DFT results

Ge1 Ta6 Te2 in I4/mmm, No. 139 / PBE / calculated band gap 0.00 eV
Al1 Ir1 S3 in R3c, No. 161 / r2SCAN / calculated band gap 1.37 eV
As1 Ge2 Te2 in R-3m, No. 166 / HSE06 / calculated band gap 0.00 eV
Be1 O6 P2 in P43212, No. 96 / HSE06 / calculated band gap 8.03 eV
In1 Ni1 Pd1 Y1 in F-43m, No. 216 / r2SCAN / calculated band gap 0.00 eV
Co1 Li2 Si3 in P63/mmc, No. 194 / r2SCAN / calculated band gap 0.00 eV
α-LiAlO2 in R-3m / DD-r2SCANH / calculated band gap 10.72 eV
B1 Na3 S3 in C2/c, No. 15 / HSE06 / calculated band gap 3.64 eV
B1 H5 Na2 in I-42d, No. 122 / HSE06 / calculated band gap 5.53 eV
NiH in Fm-3m / PBEsol / calculated band gap 0.00 eV
F3 Na4 O2 Sc1 in C2/m, No. 12 / HSE06 / calculated band gap 5.57 eV
Au1 Rb1 Te2 in P4/mbm, No. 127 / r2SCAN+rVV10 / calculated band gap 0.96 eV
Mg1 P2 Sn1 in P-4m2, No. 115 / r2SCANh / calculated band gap 1.49 eV
Ba1 Cs1 La3 Sb2 Se3 in R3m, No. 160 / HSE06 / calculated band gap 0.76 eV
VOBr in Pmmn / HSE06 / calculated band gap 2.80 eV
YbMoO4Cl in C2/m / r2SCAN / calculated band gap 0.46 eV
B6 Lu2 Rh9 in P6/mmm, No. 191 / r2SCAN / calculated band gap 0.00 eV
NaAgIn2Se4 in I-4 / r2SCAN+rVV10 / calculated band gap 1.09 eV
K1 Li3 S4 Ti1 in P-43m, No. 215 / r2SCANh / calculated band gap 3.79 eV
zhangpeishanite (BaClF) / DD-r2SCANH with spin-orbit coupling / calculated band gap 8.62 eV
cotunnite-type PbBr2 / HSE06 with spin-orbit coupling / calculated band gap 3.41 eV; vs experiment: band gap = 4.1 eV (8 K, two-photon excitation spectroscopy)
Ge1 Li4 O4 in P-421c, No. 114 / HSE06 / calculated band gap 5.90 eV
Li3 Mn3 O8 Rb2 in C222, No. 21 / r2SCAN+U / calculated band gap 0.96 eV
B2 O3 in P41212, No. 92 / HSE06 / calculated band gap 7.48 eV; vs experiment: B2 O3 (amorphous): optical gap = 7.2 eV